Computed values

compound, symmetry, case, method, remark, result, experiment
SrFe2OSe2, Pmmn, "Ba substituting for Sr, 1 in 4", r²SCAN, not the ground state, cell length a 3.958 Å; b-axis lattice constant 9.592 Å; unit-cell edge length c 6.713 Å; avg. dopant–NN distance (2 neighbors) 2.653 Å; change in cell volume per atom 2.342 %, -
Ni4AuSn, C2/m, -, BEEF-vdW, -, average DOS within approximately ±0.4 eV of the Fermi level 1.197 states/eV per atom, -
BaMg4Ge3, P4/mmm, "neutral Ge vacancy (8-fold site), supercell size: 32 atoms, reference: pure elements", r²SCAN+SOC, doubtful: it includes the strain energy of another functional's geometry, formation enthalpy 2.61 eV, -
Ti5WCo4(110) surface, P4/mmm, film thickness 8.5 Å, r²SCAN, -, work function φ 4.30 eV, -
Mo5Pt4, I4/mmm, "(110) surface, 17.7 Å film", HSE, -, average DOS within approximately ±0.2 eV of the Fermi level 0.683 states/eV per atom, -
La2OS2, -, "film, in (010) orientation,, thickness: approx. 8 Å, indexing: ordered cell, substitution: Se for outermost S", GGA-PBEsol, -, IP 4.79 eV, -
FePtNi2, P4/mmm, "neutral Fe vacancy, supercell size: 32 atoms, reference: pure elements", GGA-PBEsol, -, formation enthalpy 1.54 eV, -
ZrPdGe, Pnma, -, r²SCAN+D3(BJ)-ATM, -, heat of formation -0.98 eV/atom, -
CoPtNi2Al2(110) surface, P4mm, film thickness 4.0 Å, SOGGA, -, average DOS within approximately ±0.2 eV of the Fermi level 0.887 states/eV per atom; DOS spin polarization near EF -23.45 %; maximum spin magnetic moment on a single atom 1.227 μ_B, -
ordered Ga0.75Al0.25Sb, P-4m2, "Cd substituting for Ga (site 1 of 2), 1 out of 12", GGA-PBEsol, -, substitutional energy 0.61 eV, -
Ga2Al5P7, R3m, "As substituting for P (site 5 of 7), 1 in 21", DD-r²SCANH, -, calculated max. energy gap near EF 2.416 eV; calculated gap between the highest occupied and lowest unoccupied levels 2.416 eV, -
Ni3Ti-type TiPd3, -, "Gd substituting for Ti (site 2 of 2), 1 out of 12", SevenNet-0 (machine-learned potential), -, substitutional energy -0.60 eV, -
Hf2ZrIrN, Cmcm, "(110) surface, 12.4 Å film", GAM, -, work function φ 3.44 eV, -
Li8NbO6, R-3, "N substituting for O, x_N = 8.33%", r²SCAN, -, cell length a 5.425 Å; unit-cell edge length c 15.28 Å; avg. dopant–NN distance (7 neighbors) 2.043 Å; change in cell volume per atom 0.596 %, -
cubic tantalum monocarbide, -, "Ru substituting for Ta, 1 out of 16", r²SCAN, -, average DOS within approximately ±0.4 eV of the Fermi level 0.327 states/eV per atom, -
C6NH6Br3, P21/m, "neutral C vacancy (site 6 of 6), supercell size: 32 atoms, reference: pure elements", r²SCAN+D4, doubtful: it includes the strain energy of another functional's geometry, formation enthalpy 4.08 eV, -
caesium hexachloroplumbate(IV), P-3, "neutral Cl vacancy, 27-atom host supercell", r²SCAN, -, net spin magnetization integrated over the cell 0.998 μ_B; maximum spin magnetic moment on a single atom 0.194 μ_B, -
SnGe9Si2, Cm, -, r²SCAN0, -, calculated max. energy gap near EF 1.138 eV; calculated gap between the highest occupied and lowest unoccupied levels 1.138 eV, -
Cu6InO8, Fm-3m, -, AM05, -, average DOS within approximately ±0.4 eV of the Fermi level 0.455 states/eV per atom, -
Mg2Cd4Se3Te3, Cm, "Sb substituting for Mg (next to 3 Se and 1 Te), 1 out of 6", r²SCAN+D3(BJ), -, calculated max. energy gap near EF 0.868 eV; calculated gap between the highest occupied and lowest unoccupied levels 0.420 eV, -
WPt12, Im-3, "neutral H interstitial defect, 26-atom host supercell", WC, -, average DOS within approximately ±0.4 eV of the Fermi level 1.042 states/eV per atom, -
SrCuP, P-6m2, "(11-20) surface, 18.2 Å film", HSE, doubtful: it includes the strain energy of another functional's geometry, surface formation energy 0.91 J/m², -
NaAgAlBS4, C2, -, EV93, -, photon energy at which the absorption coefficient reaches 10 μm⁻¹ 3.539 eV; reflectivity R(λ = 589 nm) 17.77 %; optical constant n at 589 nm 2.457; extinction coefficient κ (λ = 589 nm) 0.000; optical constant n at 193 nm 2.370; extinction coefficient κ (λ = 193 nm) 1.324, -
Sn3Ge5Si4, Pm, -, PET-OMat-S (machine-learned potential), -, Voigt–Reuss–Hill shear modulus 35.98 GPa; modulus of elasticity (Hill average) 88.97 GPa; ν (Hill average) 0.236; HV (empirical estimate) 5.433 GPa, -
Y6TaO12, R-3, "S substituting for O (next to 4 Y), x_S = 8.33%", r²SCAN, -, cell length a 9.910 Å; unit-cell edge length c 9.363 Å; change in cell volume per atom 5.078 %, -
Sr2CuO2ClBr, I4mm, -, HSE, -, calculated VBM–CBM gap 0.00 eV, -
EuGaGe, P63/mmc, "neutral Eu vacancy (site 1 of 2), 36-atom host supercell", GGA-PBEsol, -, average DOS within approximately ±0.4 eV of the Fermi level 2.062 states/eV per atom; DOS spin polarization near EF 89.04 %; net spin magnetization integrated over the cell 76.06 μ_B; maximum spin magnetic moment on a single atom 6.771 μ_B, -
NbW7, P4/mmm, "Hf substituting for Nb, 1 out of 4", BLYP, -, average DOS within approximately ±0.4 eV of the Fermi level 0.427 states/eV per atom, -
Ta3Nb2TiC6, P-1, "Si substituting for C (next to 2 Nb, 3 Ta and 1 Ti), 1 in 12", GGA-PBEsol, -, substitutional energy 3.33 eV, -
Cr4AuGaC2(11-20) surface, P-6m2, film thickness 5.7 Å, r²SCAN, -, average DOS within approximately ±0.2 eV of the Fermi level 0.458 states/eV per atom; DOS spin polarization near EF 42.57 %; maximum spin magnetic moment on a single atom 2.878 μ_B, -
BiSb7O14, P1, -, r²SCAN, doubtful, harmonic average of the effective mass of holes over crystal directions 2.122 m_0, -
BiTaO4, P-1, "Mg substituting for Bi (site 1 of 2), 1 in 4", r²SCAN, -, calculated max. energy gap near EF 2.839 eV; calculated gap between the highest occupied and lowest unoccupied levels 0.228 eV, "undoped BiTaO4 (P-1): band gap = 2.77 eV (powder, UV-visible diffuse reflectance)"